Compound, Space group, Case, experiment, Theory, Remark, Result
tetragonal Sr2MgTeO6, -, -, -, r2SCAN, -, net moment 0.00 μB per atom
Pb2CdO2I2, #12, -, -, r2SCAN+rVV10, -, calculated band gap 2.54 eV
Sr3Nb2O7, #139, "wavelength: 633, thickness: 10", -, "r2SCAN+rVV10, from the optical spectrum", -, plasma energy of the free electrons 3.52 eV
magnesium germanide, #62, -, -, r2SCAN, -, volume 19.9 Å³ per atom
NaCa3Ag2P3, Amm2, -, -, r2SCAN, -, density 4.04 g/cm³; energy above competing phases 3 meV/atom; cohesive energy 3.49 eV/atom
Nb6CO2, P-31m, -, -, PBEsol, -, logarithmic mean energy of the phonons that couple 20.0 meV; London penetration depth without defects 61 nm; coherence length without defects 74 nm; spread of the superconducting gap over the Fermi surface 23 %; product of λ and the phonons' mean square energy 504 meV²
Bi3SCl7, #156, -, -, r2SCAN+rVV10, with a line 81% as strong at 229 cm⁻¹, strongest Raman line between 120 and 400 cm⁻¹ 270 cm⁻¹
CsTeO3, #225, -, -, r2SCAN, -, volume 15.0 Å³ per atom
WSI, #216, -, -, TASK, -, calculated excess of the least direct gap over the band gap in TASK 0.09 eV
Ba3Bi2, #164, element: Ba, -, "PET-MAD, harmonic (on a structure that the potential relaxed and DFT didn't)", -, "lowest optical phonon at Γ (negative if imaginary) by a learned potential 52 cm⁻¹; highest phonon at Γ without the LO shift by a learned potential 98 cm⁻¹; lowest phonon among the waves that double the cell (negative if imaginary) by a learned potential 27 cm⁻¹; most imaginary phonon (negative, or 0 if there is none) by a learned potential 0 cm⁻¹; top of the phonon spectrum by a learned potential 120 cm⁻¹; mean phonon frequency by a learned potential 71 cm⁻¹"
lead chlorofluoride, #189, -, "PbClF (P4/nmm): band gap 5.2 eV (single crystal, reflection spectroscopy); PbClF (matlockite, P4/nmm): density 7.05 g/cm³", HSE06, -, calculated least direct gap 4.39 eV; density 7.16 g/cm³; energy above competing phases 94 meV/atom
Tl2ThSnTe4, #13, -, -, r2SCAN+rVV10, without LO-TO splitting, top optical phonon 138 cm⁻¹
Cs2MgGeBr6, #186, -, -, HSE06, -, calculated band gap 3.87 eV
ThNCl, P4/nmm, temperature: 300, -, r2SCAN+rVV10, -, "lattice thermal conductivity in its best direction at 300 K by the Boltzmann equation in r2SCAN 12.75 W/(m K); lattice thermal conductivity in its worst direction at 300 K by the Boltzmann equation in r2SCAN 2.42 W/(m K); ratio of the best direction's lattice thermal conductivity to the worst's at 300 K by the Boltzmann equation in r2SCAN 5.28; mean lattice thermal conductivity with one isotope of each element at 300 K by the Boltzmann equation in r2SCAN 9.40 W/(m K); mean width of the phonons, as a share of their frequency, at 300 K by the Boltzmann equation in r2SCAN 1.4 %; free path beyond which half of the heat is carried at 300 K by the Boltzmann equation in r2SCAN 18.6 nm"
niobium pentoxide, #38, -, -, r2SCAN, -, net moment 0.00 μB per atom
Na2Ba, P6222, -, -, r2SCAN, -, energy of formation 0.06 eV per atom